[r²SCAN+rVV10] tetragonal BaCuS₄ (P4/m): density = 3.57 g/cm³, energy above competing phases = 78 meV/atom, cohesive energy = 4.01 eV/atom, states at Fermi level = 0.19 per eV per atom
[r2SCAN meta-GGA] orthorhombic barium titanium oxide (C222₁): net magnetic moment = 0.00 μB per atom
[r²SCAN+rVV10] tetragonal Cd₂SnSe₄ (I4̄): formation energy = -0.59 eV per atom
[r2SCAN meta-GGA] orthorhombic PbBr₂O₄ (Fddd): calculated band gap = 1.50 eV
[r2SCAN meta-GGA] V2CrOs2Si (P-3m1): formation energy = -0.42 eV per atom
[DFT (PBEsol)] ZrZnGa (P4/nmm): phonon-limited resistivity at 300 K along the best direction = 15.09 μΩ cm, ratio of the highest to the lowest resistivity by direction = 1.40, phonon-limited resistivity at 77 K by Ziman's formula = 2.53 μΩ cm, rise of the phonon-limited resistivity with temperature at 300 K = 0.36 % per K, Drude lifetime of the electrons at 300 K = 14.4 fs, plasma energy in PBEsol = 4.52 eV
[r2SCAN meta-GGA] tetragonal BaPdSi₃ (I4mm): spread of the superconducting gap over the Fermi surface in r2SCAN = 42 %, coherence length without defects in r2SCAN = 181 nm, London penetration depth without defects in r2SCAN = 50 nm, product of λ and the phonons' mean square energy in r2SCAN = 342 meV², logarithmic mean energy of the phonons that couple in r2SCAN = 19.2 meV
[a symmetry test for piezoelectricity] Hf3GeO8 (P2/c): size of the longitudinal piezoelectric coefficient d along c = 0.0 pC/N, largest coupling of a longitudinal thickness vibration = 0.0 %, largest longitudinal piezoelectric strain coefficient = 0.0 pC/N, largest longitudinal piezoelectric stress coefficient = 0.00 C/m², largest transverse coefficient e31,f of a clamped film = 0.00 C/m², largest longitudinal piezoelectric voltage coefficient = 0 mV m/N
[r2SCAN meta-GGA] orthorhombic vanadium disilicide (Fddd): net magnetic moment = 0.00 μB per atom
[HSE06 hybrid DFT] orthorhombic NaCuHfSe₃ (Cmcm): calculated least direct gap = 1.11 eV, calculated band gap with spin-orbit coupling = 1.01 eV [experiment: NaCuHfSe3 (P21/m): band gap 1.3 eV (powder, diffuse reflectance)]
[r²SCAN, of the electrons alone, at long wavelengths] monoclinic caesium azide (C2/m): refractive index = 1.620, birefringence = 0.354
[HSE06 hybrid DFT] hexagonal W₂Se₃S (P6̄m2): calculated least direct gap = 1.27 eV
[r²SCAN+rVV10] tetragonal NaAgIn₄Bi (P4/mmm): volume = 25.6 Å³ per atom
[r2SCAN meta-GGA] SmThN2Cl (P3m1), temperature: 300: lattice thermal conductivity in its best direction at 300 K by the Boltzmann equation in r2SCAN = 9.99 W/(m K), mean lattice thermal conductivity with one isotope of each element at 300 K by the Boltzmann equation in r2SCAN = 7.39 W/(m K), share of the heat-carrying phonons' scattering that is by four-phonon collisions at 300 K by the Boltzmann equation in r2SCAN = 10 %, free path beyond which half of the heat is carried at 300 K by the Boltzmann equation in r2SCAN = 29.3 nm
[r²SCAN+rVV10] monoclinic Sb₂TeS₂ (P2₁/c): lowest optical vibration at Γ = 15 cm⁻¹, highest vibration at Γ, with the longitudinal shift = 337 cm⁻¹
[time-dependent LDA] Li4P2S6 (P-31m): main peak of electron energy loss by TDDFT = 19.0 eV
[r2SCAN meta-GGA] jalpaite (Ag₃CuS₂): volume = 18.3 Å³ per atom [experiment: volume 18.41 Å³/atom (diffraction)]
[r²SCAN, of the electrons alone, at long wavelengths] orthorhombic AgSr₂BiS₄ (Cmmm): refractive index = 2.849, birefringence = 0.229
[r2SCAN meta-GGA] Na3VO4 (Pmn21): largest coupling of a longitudinal thickness vibration = 12.8 %, largest longitudinal piezoelectric strain coefficient = 22.1 pC/N, largest longitudinal piezoelectric stress coefficient = 0.65 C/m², largest transverse coefficient e31,f of a clamped film = 0.74 C/m², largest longitudinal piezoelectric voltage coefficient = 329.2 mV m/N, largest harvesting figure e31,f²/ε = 10.3 GPa
[r²SCAN+rVV10] hexagonal Th₅Bi₃Sb (P6₃/mcm): calculated band gap = 0.00 eV
[r²SCAN, for the best-conducting or the mean polarisation] tetragonal SrPd₂Al₂ (I4/mmm) (remark: above a zero of ε1 at 3.65 eV that is too damped to count): energy of the lowest plasmon for the best-conducting or the mean polarisation = 12.41 eV
[r²SCAN+U] cubic RbLiNiF₆ (F4̄3m): net magnetic moment = 0.00 μB per atom
[r²SCAN with spin-orbit coupling] orthorhombic CaPb₂Br₆ (Immm): spin splitting at the valence edge in r2SCAN = 0.000 meV, Rashba coefficient of the valence edge in r2SCAN = 0.00 eV Å, spin splitting at the conduction edge in r2SCAN = 0.000 meV, Rashba coefficient of the conduction edge in r2SCAN = 0.00 eV Å, valley splitting of the valence edge in r2SCAN = 0.000 meV
[r²SCAN+rVV10] orthorhombic CsCuO (Cmcm): volume = 24.8 Å³ per atom [experiment: volume 25.60 Å³/atom (diffraction)]
[r²SCAN+rVV10] cubic Cs₂LiPrBr₆ (Fm3̄m) (remark: 4f levels left out): calculated band gap = 4.40 eV
[r2SCAN meta-GGA] tetragonal LiAu₂Ga (P4/mmm): formation energy = -0.33 eV per atom
[anisotropic Eliashberg theory in PBEsol] ZrZnGa2 (P4/mmm): superconducting temperature by anisotropic Eliashberg theory = 0.0 K
[an independent-particle absorption spectrum (r²SCAN, shifted to HSE06's gap)] NaAuH3 (C2/m) (remark: by direct transitions alone, 0.12 eV above the indirect gap): photon energy at which absorption reaches 1 per μm = 0.66 eV
[r2SCAN meta-GGA] rhombohedral RbNa₃Mg₄F₁₂ (R3): density = 3.33 g/cm³, energy above competing phases = 28 meV/atom, cohesive energy = 4.56 eV/atom
[DFT (PBEsol)] tetragonal SrSbH (P4/nmm): net magnetic moment = 0.00 μB per atom
[r²SCAN+rVV10] cubic LiZrRuRh (F4̄3m): net magnetic moment = 0.00 μB per atom
[r2SCAN meta-GGA] Zn2In(BO3)Cl2 (R32): volume = 21.0 Å³ per atom